Simulation summary

Compound	Space group	Case	Theory	Computed lowest direct bandgap [eV]	lab value
high-pressure UO3	-	sheared by +5.4% between the [100] and [010] axes	SOGGA11-X	6.246	unstrained UO3 (P21): band gap = 2.17 eV (experimental value quoted from Idriss)
Zn2Hg3SSe4	R3m	-	HSE12s	0.586	-
CsKCu2C4	P4/mmm	under biaxial strain of +1.5% in the (001) plane, other dimensions fixed	HSEsol	3.095	-
Sc2Se3	Fddd	-1.5% [001] uniaxial strain	DFT-LDA	0.426	unstrained Sc2Se3 (Fddd): band gap = 2.13 eV